TaLaBa₂O₆ (R3̄) by PBEsol (remark: without LO-TO splitting) -> highest phonon wavenumber at q = 0 (without LO–TO splitting) 773 cm-1
MoNbN₂ (P3m1) by MACE-MPA-0 (machine-learned potential) (remark: without LO-TO splitting) -> highest phonon wavenumber at q = 0 (without LO–TO splitting) 476 cm-1
Sb2SeTe2, sheet, +2.4% biaxial strain in its plane by PBEsol (remark: without LO-TO splitting) -> highest phonon wavenumber at q = 0 (without LO–TO splitting) 175 cm-1
SiZrN2 (P4/mmm) by r2SCAN (remark: without LO-TO splitting) -> highest phonon wavenumber at q = 0 (without LO–TO splitting) 522 cm-1
SnHfO₄ (Cmmm), at 7.5 gigapascals by PBEsol (remark: without LO-TO splitting) -> highest phonon wavenumber at q = 0 (without LO–TO splitting) 803 cm-1
wurtzite InSb by LDA (remark: without LO-TO splitting) -> highest phonon wavenumber at q = 0 (without LO–TO splitting) 182 cm-1 [experiment: InSb (F-43m): highest zone-centre phonon 179.5 cm⁻¹ (300 K, THz-TDS and far-FTIR reflectivity)]
Ge2SSe, sheet, +2% uniaxial strain in its plane, at right angles to a shortest lattice vector by PBE (remark: without LO-TO splitting) -> highest phonon wavenumber at q = 0 (without LO–TO splitting) 299 cm-1
layered α-AlLiO₂ by PBEsol (remark: without LO-TO splitting) -> highest phonon wavenumber at q = 0 (without LO–TO splitting) 714 cm-1